{"compound": "NaLiSe", "space_group": "#129", "method": "DFT (LDA)", "calculated band gap [eV]": 2.24}
{"compound": "CsK3Ag2Sb2", "space_group": "#6", "method": "Hartree-Fock", "shear modulus (Hill average) [GPa]": 6.17, "Young's modulus (Hill average) [GPa]": 16.06, "highest zone-centre vibration of the computed cell [cm⁻¹]": 164.3, "energy of mixing from K2AgSb and Cs2AgSb in the Cmcm structure [meV/atom]": 15.53, "Poisson's ratio (Hill average)": 0.301, "longitudinal speed of sound in a polycrystal [km/s]": 2.515}
{"compound": "magnesium niobate (MgNb2O6)", "space_group": "#12", "method": "r2SCAN+D3(BJ)", "remark": "doubtful", "mean electron effective mass [m_e]": 1.50}
{"compound": "Ta4Cu3", "space_group": "P6/mmm", "method": "DFT (r2SCAN)", "density [g/cm³]": 14.33, "mean distance to the nearest neighbour [Å]": 2.567, "lattice constant a [Å]": 4.925, "lattice constant c [Å]": 5.045, "mean distance from the Ta site to its first shell of neighbours [Å]": 2.924}
{"compound": "Li2HgSiSe4", "space_group": "#82", "method": "DFT (r2SCAN)", "mean electron effective mass [m_e]": 0.29}
{"compound": "BaMgAl", "space_group": "#139", "system": "-2% uniaxial strain along [110]", "method": "DFT-PBEsol", "volume [Å³/atom]": 30.5}
{"compound": "VIr2Rh", "space_group": "#123", "system": "-2% biaxial strain in the (110) plane", "method": "BEEF-vdW", "remark": "without LO-TO splitting", "highest zone-center phonon frequency [cm-1]": 234}
{"compound": "cesium hexafluorotitanate (Cs2TiF6)", "space_group": "#225", "method": "DFT (r2SCAN)", "formation energy [eV/atom]": -3.55}
{"compound": "Nb2Ni", "space_group": "#140", "method": "r2SCAN+rVV10", "density of states within about 0.2 eV of the Fermi level [states/eV per atom]": 1.088}
{"compound": "rhombohedral KNbO3", "space_group": "R3m", "system": "+1.5% uniaxial strain along [1-100], other dimensions held", "method": "AM05", "calculated band gap [eV]": 2.31}
{"compound": "Y6Zn4InGa", "space_group": "#12", "method": "DFT-PBEsol", "formation energy [eV/atom]": -0.44}
{"compound": "InGaAl2P4", "space_group": "Cm", "method": "MACE-MPA-0+D3(BJ) (machine-learned potential)", "volume [Å³/atom]": 21.6}
{"compound": "wurtzite ZnSe", "space_group": "P63mc", "method": "PET-OMAD-S (machine-learned potential)", "elastic constant C44 [GPa]": 24.68, "Poisson's ratio (Hill average)": 0.303, "longitudinal speed of sound in a polycrystal [km/s]": 4.383, "transverse speed of sound in a polycrystal [km/s]": 2.328, "elastic Debye temperature [K]": 274.9, "measured": "ZnSe (F-43m): Poisson's ratio = 0.28 (polycrystal, CVD), longitudinal speed of sound = 4.58 km/s, transverse speed of sound = 2.46 km/s, Debye temperature = 278.5 K (from elastic constants, ultrasonic elastic constants at low temperature)"}
{"compound": "CsLiMgTe2", "space_group": "C2/m", "method": "DFT-PBEsol", "calculated band gap [eV]": 2.29}
{"compound": "BeAuVO4", "space_group": "I-4", "system": "on the lattice of BeAgVO4", "method": "r2SCAN+D3(BJ)", "calculated smallest direct gap [eV]": 1.273}
{"compound": "Ba5Se4Te", "space_group": "#71", "method": "DFT-PBEsol", "transverse speed of sound in a polycrystal [km/s]": 2.046, "elastic Debye temperature [K]": 204.3}
{"compound": "Hf2TiN2", "space_group": "C2/m", "method": "DFT (r2SCAN)", "lattice constant a [Å]": 5.459, "lattice constant b [Å]": 3.150, "lattice constant c [Å]": 7.766, "density [g/cm³]": 11.07, "mean distance to the nearest neighbour [Å]": 2.198, "mean distance from Ti to its 6 nearest neighbours [Å]": 2.178}
{"compound": "BiScS3", "space_group": "#11", "method": "DFT-PBEsol", "volume [Å³/atom]": 24.7}
{"compound": "WMoRuNi", "space_group": "#25", "method": "HISS+SOC", "density of states within about 0.2 eV of the Fermi level [states/eV per atom]": 0.590, "mean Fermi velocity [10⁵ m/s]": 4.384}
{"compound": "CaBe5As4", "space_group": "P-3m1", "method": "DFT (r2SCAN)", "density [g/cm³]": 4.071, "mean distance to the nearest neighbour [Å]": 2.379, "lattice constant a [Å]": 3.760, "lattice constant c [Å]": 12.82, "mean distance from the Be site to its first shell of neighbours [Å]": 2.379}
{"compound": "In3AlN4", "space_group": "#166", "method": "DFT (r2SCAN)", "density [g/cm³]": 7.676, "mean distance to the nearest neighbour [Å]": 2.237, "lattice constant a [Å]": 3.188, "lattice constant c [Å]": 31.53, "mean distance from the In site to its 6 nearest neighbours [Å]": 2.304}
{"compound": "ScTiNi4", "space_group": "F-43m", "method": "DFT (r2SCAN)", "remark": "without LO-TO splitting", "highest zone-center phonon frequency [cm-1]": 372}
{"compound": "TiIrCoAl", "space_group": "#216", "system": "on the lattice of HfIrCoAl", "method": "hybrid DFT (HSE06)", "calculated band gap [eV]": 0.00}
{"compound": "Mg6Ga2N", "space_group": "Fm-3m", "method": "PET-OMAD-S (machine-learned potential)", "lowest optical phonon at the zone centre (negative if imaginary) [cm⁻¹]": 79.31}